Simulation summary

* FeMo2S4 (C2/c): r2SCAN Néel temperature 56 K, MFA critical temperature T_c 191 K, energy width of the spin-wave spectrum 30 meV, spin-wave velocity v_sw (maximum) 8.6 km/s, minimum magnon velocity v_min 1.9 km/s [lab value: FeMo2S4 (Cc): Néel temperature = 110 K (for Fe, of the Fe moments, on a powder)]
* alpha-Fe2O3: r2SCAN Néel temperature 986 K, MFA critical temperature T_c 1240 K, paramagnetic Curie–Weiss temperature -1200 K, energy width of the spin-wave spectrum 142 meV, spin-wave velocity v_sw (maximum) 44 km/s, minimum magnon velocity v_min 36 km/s [lab value: Néel temperature = 680 °C, or 953 K (hematite, canted antiferromagnet), Curie-Weiss temperature = -2000 K (hematite)]
* tetragonal Ag1 Sc1 Ti1 (P4/nmm): r2SCAN Néel temperature 110 K, MFA critical temperature T_c 230 K, paramagnetic Curie–Weiss temperature 98 K, energy width of the spin-wave spectrum 203 meV, spin-wave velocity v_sw (maximum) 73 km/s
* tetragonal Cr1 Ga1 Ir1 O6 (P42nm): r2SCAN Néel temperature 216 K, MFA critical temperature T_c 284 K, paramagnetic Curie–Weiss temperature -259 K, energy width of the spin-wave spectrum 150 meV, spin-wave velocity v_sw (maximum) 33 km/s
* tetragonal Al3 Co2 Cu1 (P4/mmm): r2SCAN (remark: With all its spins parallel, the crystal lies 6.1 meV per spin above this order in r2SCAN, which is far less than in the model. So its spins don't follow the model, and none of these values can be relied on) Néel temperature 152 K, MFA critical temperature T_c 238 K, paramagnetic Curie–Weiss temperature 39 K, energy width of the spin-wave spectrum 430 meV, spin-wave velocity v_sw (maximum) 110 km/s, minimum magnon velocity v_min 46 km/s
* Sr4Mn3O10 (I4/mmm): r2SCAN Néel temperature 116 K, MFA critical temperature T_c 240 K, paramagnetic Curie–Weiss temperature -349 K, energy width of the spin-wave spectrum 42 meV, spin-wave velocity v_sw (maximum) 14 km/s
* orthorhombic Ca3 Mo2 O7 (Cmc21): r2SCAN Néel temperature 93 K, energy width of the spin-wave spectrum 75 meV
* monoclinic Mo1 O5 V1 (Cm): r2SCAN Néel temperature 32 K
* TiCrGeC (P-3m1): r2SCAN Néel temperature 683 K, paramagnetic Curie–Weiss temperature 273 K, spin-wave velocity v_sw (maximum) 38 km/s
* orthorhombic As2 Ba2 Mn1 (Ibam): r2SCAN Néel temperature 64 K, MFA critical temperature T_c 573 K, paramagnetic Curie–Weiss temperature -660 K
* monoclinic Cl8 Fe2 Fr1 (C2/m): r2SCAN Néel temperature 89 K, minimum magnon velocity v_min 1.3 km/s
* BaCoGa2 (Cmcm): r2SCAN Néel temperature 169 K, paramagnetic Curie–Weiss temperature -201 K, spin-wave velocity v_sw (maximum) 52 km/s
* trigonal Ir2 O6 Sr1 (P-31m): r2SCAN Néel temperature 145 K, MFA critical temperature T_c 394 K, paramagnetic Curie–Weiss temperature 78 K
* YCoAl2 (Cmmm): r2SCAN (remark: The state that began with all its spins parallel has lost its moments, and lies 66 meV per spin above this order in r2SCAN, which is far less than parallel spins do in the model. So its spins don't follow the model, and none of these values can be relied on) Néel temperature 553 K, spin-wave velocity v_sw (maximum) 230 km/s
* monoclinic In1 Mn1 Sc1 Te3 (P21/m): r2SCAN Néel temperature 41 K, MFA critical temperature T_c 467 K, energy width of the spin-wave spectrum 31 meV
* monoclinic Mn1 Mo1 Se4 (Cm): r2SCAN Néel temperature 381 K
* orthorhombic Co2 La2 Mg1 (Immm): r2SCAN Néel temperature 193 K, energy width of the spin-wave spectrum 578 meV, spin-wave velocity v_sw (maximum) 100 km/s, minimum magnon velocity v_min 58 km/s
* trigonal Bi2 Eu1 Mg2 (P-3m1): r2SCAN+U Néel temperature 3.3 K, MFA critical temperature T_c 3.9 K, paramagnetic Curie–Weiss temperature -2.7 K, energy width of the spin-wave spectrum 0.38 meV [lab value: Néel temperature = 6.7 K (by magnetic susceptibility, on a single crystal), Curie-Weiss temperature = 1.31 K (give or take 0.13, a mean over directions, from the magnetic susceptibility, on a single crystal)]
* cubic Co1 Fe1 Nb1 Zn1 (F-43m): r2SCAN Néel temperature 626 K, MFA critical temperature T_c 820 K, energy width of the spin-wave spectrum 651 meV, spin-wave velocity v_sw (maximum) 130 km/s
* cubic Mn1 Zn6 (Fm-3m): r2SCAN Néel temperature 197 K, MFA critical temperature T_c 388 K, energy width of the spin-wave spectrum 295 meV, spin-wave velocity v_sw (maximum) 180 km/s, minimum magnon velocity v_min 110 km/s
* tetragonal Cr2 O6 Sr3 (I4/mmm): r2SCAN Néel temperature 40 K, MFA critical temperature T_c 63 K, paramagnetic Curie–Weiss temperature 52 K, energy width of the spin-wave spectrum 29 meV, spin-wave velocity v_sw (maximum) 1.2 km/s
* monoclinic Co1 Mg5 (C2/m): r2SCAN Néel temperature 97 K, MFA critical temperature T_c 190 K, paramagnetic Curie–Weiss temperature -166 K, energy width of the spin-wave spectrum 87 meV, spin-wave velocity v_sw (maximum) 49 km/s
* tetragonal F6 Fe2 Fr1 (I41/amd): r2SCAN Néel temperature 109 K, MFA critical temperature T_c 180 K, paramagnetic Curie–Weiss temperature -220 K, energy width of the spin-wave spectrum 23 meV, spin-wave velocity v_sw (maximum) 9.5 km/s, minimum magnon velocity v_min 6.4 km/s
* tetragonal Al8 Mn4 Sc1 (I4/mmm): r2SCAN (remark: With all its spins parallel, the crystal lies 22 meV per spin above this order in r2SCAN, which is far less than in the model. So its spins don't follow the model, and none of these values can be relied on) Néel temperature 764 K, minimum magnon velocity v_min 56 km/s
* cubic Co1 Ga1 Mg1 Rh1 (F-43m): r2SCAN Néel temperature 460 K, spin-wave velocity v_sw (maximum) 190 km/s
* monoclinic Li3 O4 Os1 (P2/c): r2SCAN Néel temperature 41 K, MFA critical temperature T_c 104 K, paramagnetic Curie–Weiss temperature -183 K, energy width of the spin-wave spectrum 19 meV, spin-wave velocity v_sw (maximum) 6.3 km/s, minimum magnon velocity v_min 4.5 km/s
* orthorhombic Fe2 O5 Sr3 (Immm): r2SCAN Néel temperature 239 K, MFA critical temperature T_c 503 K, paramagnetic Curie–Weiss temperature -420 K, energy width of the spin-wave spectrum 69 meV, spin-wave velocity v_sw (maximum) 31 km/s
* orthorhombic V1 Zn5 (Cmmm): r2SCAN Néel temperature 710 K, MFA critical temperature T_c 822 K, paramagnetic Curie–Weiss temperature -128 K, energy width of the spin-wave spectrum 380 meV, spin-wave velocity v_sw (maximum) 120 km/s, minimum magnon velocity v_min 75 km/s
* Sr8Fe2Ru2O13 (C2/m): r2SCAN Néel temperature 120 K
* monoclinic Fe2 Se3 V1 (P21/m): r2SCAN Néel temperature 472 K, paramagnetic Curie–Weiss temperature -593 K, spin-wave velocity v_sw (maximum) 34 km/s, minimum magnon velocity v_min 0.84 km/s
* cubic Fe1 In1 Nb6 (Pm-3): r2SCAN Néel temperature 232 K, MFA critical temperature T_c 343 K
* SrCr2P2 (I4/mmm): r2SCAN Néel temperature 833 K, MFA critical temperature T_c 1240 K, paramagnetic Curie–Weiss temperature 574 K, spin-wave velocity v_sw (maximum) 39 km/s, minimum magnon velocity v_min 30 km/s